{"formula": "SnMgF6", "sg": "P312", "xc": "DFT-r2SCAN", "volume [Å³/atom]": 12}
{"formula": "AsCl3", "sg": "R-3", "case": "at 8 GPa", "xc": "rev-vdW-DF2", "volume [Å³/atom]": 20}
{"formula": "Zr2HfBa3P6", "sg": "C2/m", "xc": "SevenNet-0 (machine-learned potential)", "volume [Å³/atom]": 26}
{"formula": "Sc2GaN3", "sg": "Cmcm", "case": "(100) biaxial strain, ε = +3%", "xc": "DFT-PBEsol", "volume [Å³/atom]": 13}
{"formula": "TiTaO4", "sg": "I-4m2", "case": "+0.8% biaxial strain in the (001) plane", "xc": "DFT-PBEsol", "volume [Å³/atom]": 12}
{"formula": "In2NP", "sg": "Cm", "xc": "DFT-PBEsol", "volume [Å³/atom]": 20}
{"formula": "InAlGa4N6", "sg": "Cmmm", "case": "uniaxially strained by -0.8% along [001]", "xc": "HISS", "volume [Å³/atom]": 10}
{"formula": "In2Si2O7", "sg": "Fd-3m", "case": "(001) biaxial strain, ε = +1%", "xc": "GAM", "volume [Å³/atom]": 10, "experiment": "unstrained In2Si2O7 (C2/m): volume 11.89 Å³/atom (300 K, diffraction)"}
{"formula": "Mo6Ni5Nb", "sg": "Immm", "xc": "PET-OMat-S (machine-learned potential)", "volume [Å³/atom]": 14}
{"formula": "Rh2CoSe2O2", "sg": "Imma", "xc": "DFT-PBEsol", "volume [Å³/atom]": 13}
{"formula": "GaPtMo", "sg": "Cmmm", "xc": "PET-OMat-S (machine-learned potential)", "volume [Å³/atom]": 16}
{"formula": "La2Cu2O5", "sg": "Pbam", "case": "-2.4% biaxial strain in the (001) plane", "xc": "DFT-r2SCAN", "volume [Å³/atom]": 12, "experiment": "unstrained La2Cu2O5 (Pbam): volume 12.52 Å³/atom (296 K, diffraction)"}
{"formula": "Zr4GaSiC2", "sg": "P-6m2", "case": "+1.2% biaxial strain in the (10-10) plane", "xc": "DFT-r2SCAN", "volume [Å³/atom]": 17}
{"formula": "Ge2BiSc3Te8", "sg": "Pm", "xc": "r²SCAN+rVV10", "volume [Å³/atom]": 30}
{"formula": "C3H8ClNO4", "sg": "P2_1/c", "case": "2 GPa", "xc": "SevenNet-l3i5+D3(BJ) (machine-learned potential)", "volume [Å³/atom]": 8, "experiment": "C3H8ClNO4 (P21/c) at ambient pressure: volume 9.71 Å³/atom (293 K, diffraction)"}
{"formula": "Zn2CoMgO6", "sg": "R3", "case": "5 GPa", "xc": "DFT-PBEsol", "volume [Å³/atom]": 9}
{"formula": "LuGeNO2", "sg": "Imma", "xc": "SevenNet-l3i5+D3(BJ) (machine-learned potential)", "volume [Å³/atom]": 11}
{"formula": "AlGa2N2P", "sg": "Imm2", "case": "(010) biaxial strain, ε = +1%", "xc": "DFT-r2SCAN", "volume [Å³/atom]": 14}
{"formula": "TiGe", "sg": "P4/mmm", "xc": "DFT-PBEsol", "volume [Å³/atom]": 15}
{"formula": "NiErAs", "sg": "F-43m", "xc": "DFT-HSE06", "volume [Å³/atom]": 18}
{"formula": "AuAgKFrTe2", "sg": "P3m1", "xc": "DFT-r2SCAN", "volume [Å³/atom]": 35}
{"formula": "Zr2GeBiTe2", "sg": "P-4m2", "xc": "r²SCAN+D3(BJ)", "volume [Å³/atom]": 24}
{"formula": "V3Ta2Al", "sg": "P4/mmm", "xc": "r²SCAN+rVV10", "volume [Å³/atom]": 15}
{"formula": "Cu3FeF7", "sg": "Cmmm", "xc": "DFT-r2SCAN", "volume [Å³/atom]": 12}
{"formula": "CoTaSi", "sg": "F-43m", "xc": "DFT-PBEsol", "volume [Å³/atom]": 14}
{"formula": "CoPSe", "sg": "P2_1/c", "case": "3 GPa", "xc": "DFT-HSE06", "volume [Å³/atom]": 14}
{"formula": "CoPt6Si7", "sg": "P4/mmm", "xc": "DFT-r2SCAN", "volume [Å³/atom]": 14}
{"formula": "Ag2Cs4AsSb", "sg": "Amm2", "xc": "DFT-PBEsol", "volume [Å³/atom]": 38}
{"formula": "ZrTiSnS6", "sg": "R3", "case": "-1% biaxial strain in the (0001) plane", "xc": "rev-vdW-DF2", "volume [Å³/atom]": 21}
{"formula": "Al4MgCa", "sg": "F-43m", "xc": "DFT (LDA)", "volume [Å³/atom]": 19}
{"formula": "CoRu3WSi5", "sg": "P4mm", "xc": "DFT-r2SCAN", "volume [Å³/atom]": 12}
{"formula": "Mg2Cd5STe6", "sg": "Cm", "xc": "DFT-HSE06", "volume [Å³/atom]": 33}